{"compound": "Ni₄Pd₄CoFe₃", "space_group": "#25", "system": "biaxial ε_∥ = +0.8%, (001) plane", "method": "PBEsol", "cell parameter a [angstrom]": 3.652, "unit-cell parameter b [angstrom]": 3.661, "unit cell dimension c [angstrom]": 11.00, "density [g/cc]": 10.02, "mean nearest-neighbour distance [angstrom]": 2.553, "shortest bond length from Co to its first coordination sphere [angstrom]": 2.546}
{"compound": "Ti2Se3S3", "system": "sheet, on the lattice of Hf2Se3S3", "method": "PBE", "calculated E_g^dir [eV]": 0.346}
{"compound": "SnGaCu", "space_group": "#107", "method": "AM05", "D(E) averaged from about 0.2 eV below to about 0.2 eV above E_F [states/eV per atom]": 0.390, "Fermi-surface average of v_F [10⁵ m/s]": 11.48}
{"compound": "RbLaS2", "space_group": "R-3m", "system": "+1.6% uniaxial strain along [0001]", "method": "PBEsol", "low-frequency dielectric constant": 13}
{"compound": "CdHg2Se3", "space_group": "P3m1", "method": "PBEsol", "density [g/cc]": 7.222, "mean nearest-neighbour distance [angstrom]": 2.651, "cell parameter a [angstrom]": 4.336, "unit cell dimension c [angstrom]": 10.60, "average nearest-neighbor distance at the 4-coordinate Se site [angstrom]": 2.653}
{"compound": "MoW₂Nb₃", "space_group": "#156", "system": "uniaxially strained by -0.8% along [112̄0]", "method": "LAK", "D(E) averaged from about 0.2 eV below to about 0.2 eV above E_F [states/eV per atom]": 0.693}
{"compound": "wurtzite InAs", "space_group": "#186", "method": "GFN1-xTB (tight binding)", "elastic stiffness c44 [GPa]": 11.50, "isotropic Poisson ratio (VRH)": 0.374, "empirical Vickers hardness estimate [GPa]": 2.198, "longitudinal wave speed c_L in a polycrystal [km s⁻¹]": 3.592, "aggregate shear-wave velocity V_S [km s⁻¹]": 1.611, "θ_D from the mean sound velocity [K]": 178.0, "experiment": "InAs (F-43m): Poisson's ratio 0.28 (polycrystal), microindentation hardness 380 kgf/mm², longitudinal speed of sound 4.28 km/s, transverse speed of sound 2.35 km/s; InAs (sphalerite, F-43m): Debye temperature 249 K"}
{"compound": "Cs2CaSnBr6", "space_group": "P4/mmm", "system": "at 0.5 GPa", "method": "PBE", "calculated bandgap energy [eV]": 1.2}
{"compound": "rutile-type MoO₂", "method": "LDA", "D(E) averaged from about 0.2 eV below to about 0.2 eV above E_F [states/eV per atom]": 0.295}
{"compound": "Ce₄Se₃O₄", "space_group": "#38", "system": "at the lattice parameters of La₄Se₃O₄", "method": "PBEsol", "net magnetic moment μ [μB per atom]": 0.4}
{"compound": "AuCu₂Ag", "space_group": "#156", "system": "+2.4% (101̄0) biaxial strain, out-of-plane dimension fixed", "method": "PW91", "D(E) averaged from about 0.2 eV below to about 0.2 eV above E_F [states/eV per atom]": 0.296, "Fermi-surface average of v_F [10⁵ m/s]": 11.16}
{"compound": "Ga₂NP", "space_group": "#156", "system": "external pressure of 10 GPa", "method": "PBE", "D(E) averaged from about 0.2 eV below to about 0.2 eV above E_F [states/eV per atom]": 0.074}
{"compound": "zinc-blende TiC", "space_group": "F-43m", "method": "PET-OMat-S (machine-learned potential)", "V/N [Å3/atom]": 13, "experiment": "TiC (Fm-3m): volume 10.13 Å³/atom (diffraction)"}
{"compound": "Al₂Ru", "space_group": "#139", "system": "external pressure of 15 GPa", "method": "PET-OMat-S (machine-learned potential)", "lowest zone-center optical phonon frequency (negative if imaginary) [cm⁻¹]": 282.4}
{"compound": "BiGa", "space_group": "#166", "method": "PET-MAD-S 1.6 (machine-learned potential)", "V/N [Å3/atom]": 27}
{"compound": "Li2BiNbO6", "space_group": "R-3", "method": "PBEsol", "lowest zone-center optical phonon frequency (negative if imaginary) [cm⁻¹]": 127.3}
{"compound": "NbP", "space_group": "#194", "system": "B4-type starting model", "method": "LDA", "V/N [Å3/atom]": 19}
{"compound": "BiCu2Sn", "space_group": "Pmmn", "method": "PBEsol", "D(E) averaged from about 0.2 eV below to about 0.2 eV above E_F [states/eV per atom]": 0.386}
{"compound": "WO₂", "space_group": "#194", "method": "r2SCAN+rVV10", "density [g/cc]": 10.54, "mean nearest-neighbour distance [angstrom]": 2.033, "cell parameter a [angstrom]": 2.810, "unit cell dimension c [angstrom]": 9.938, "average nearest-neighbor distance at the 3-coordinate O site [angstrom]": 2.033, "experiment": "WO2 (monoclinic, P21/c): density 10.8 g/cm³ (298 K)"}
{"compound": "CoRuMo₂", "space_group": "#156", "method": "PBEsol", "formation energy per atom [eV/atom]": 0.2}
{"compound": "ordered Zr₀.₅Ti₀.₅SSe", "space_group": "#164", "method": "PBE+D3(BJ)", "V/N [Å3/atom]": 21}
{"compound": "PtHfS₄", "space_group": "#10", "method": "PBE", "remark": "doubtful", "harmonic mean of the directional hole effective masses [m_e]": 0.590}
{"compound": "PbZrBa₂O₆", "space_group": "#123", "method": "RPBE", "electron effective mass m* [m_e]": 0.19}
{"compound": "PdPt₂IrSi₄", "space_group": "#6", "method": "MACE-MPA-0 (machine-learned potential)", "K_0 [GPa]": 187}